Simulation summary

compound & symmetry & system & functional & remark & result & measured \\
\hline
La$_2$ScAlO$_6$ & C2/m & - & SCAN & - & theoretical VBM–CBM gap 4.54 eV & - \\
Ge3SeTe2 & P-3m1 & - & DFT (r2SCAN) & - & volume per atom 25.0 A^3/atom & - \\
IrNi$_5$ & P$\bar{6}$2m & -0.75% biaxial strain parallel to (0001) & hybrid DFT (HSE06) & - & electronic density of states near the Fermi level (within about 0.2 eV) 0.324 states/eV per atom; spin polarisation of the electronic states near the Fermi level -35.31 %; largest on-site spin moment 0.984 μ_B & - \\
As$_4$SiS$_8$ & F$\bar{4}$3m & under 4.5 GPa & DFT (r2SCAN) & - & lattice parameter a 10.20 Å; crystal density 3.657 g/cm³; avg. NN distance r$_{NN}$ 2.291 Å; ⟨d$_{NN}$⟩ (Si site, 4-fold coordination) 2.105 Å & - \\
LaCo$_2$Ge$_2$ & I4/mmm & - & PET-OMat-S (machine-learned potential) & - & volume per atom 17.3 A^3/atom & - \\
TaTi$_5$Fe$_2$ & P$\bar{4}$m2 & - & DFT (r2SCAN) & - & formation enthalpy 0.11 eV/atom & - \\
LiCa2AgCl6 & R3 & at 2 GPa & LAK & doubtful & reciprocal of the direction-averaged inverse hole effective mass 3.989 m_0 & - \\
La$_2$Ni$_4$Sb$_2$CN & C2/m & - & hybrid DFT (HSE06) & - & theoretical VBM–CBM gap 0.00 eV & - \\
ordered CuGa$_{0.5}$Al$_{0.5}$OSe & C2 & - & DFT-PBEsol & - & volume per atom 15.7 A^3/atom & - \\
ScNi$_4$Zn & F$\bar{4}$3m & - & DFT (LDA) & - & electronic density of states near the Fermi level (within about 0.2 eV) 0.640 states/eV per atom & - \\
B$_2$Al$_3$As$_4$Sb & Imm2 & - & LAK & doubtful & reciprocal of the direction-averaged inverse hole effective mass 0.363 m_0 & - \\
ordered In$_{0.8}$Ga$_{0.2}$N & I4/m & - & hybrid DFT (HSE06) & - & theoretical minimum direct band gap 2.127 eV & In0.8Ga0.2N (alloy, P63mc): band gap = 0.98 eV (film, 10 K, photoluminescence) \\
fct CoPt & - & -1.5% biaxial strain parallel to (001) & DFT-PBEsol & - & electronic density of states near the Fermi level (within about 0.2 eV) 1.021 states/eV per atom; mean magnitude of the group velocity on the Fermi surface 4.048 10⁵ m/s; spin polarisation of the electronic states near the Fermi level -60.97 %; largest on-site spin moment 1.830 μ_B; avg. in-plane stress (+ = tension) -6.914 GPa & CoPt (P4/mmm): ordered moment = 1.7 μB (for Co, on a powder) \\
PbBi$_2$Te$_2$Se$_2$ & P2/m & [100] axis strained uniaxially by +3% & revTPSS & - & electron effective mass m* 0.15 m_0 & - \\
Sn$_5$Se$_6$ & R$\bar{3}$m & - & rev-vdW-DF2 & - & volume per atom 26.9 A^3/atom & - \\
MgPb3SnSe5 & R3m & - & hybrid DFT (HSE06) & - & theoretical minimum direct band gap 0.619 eV & - \\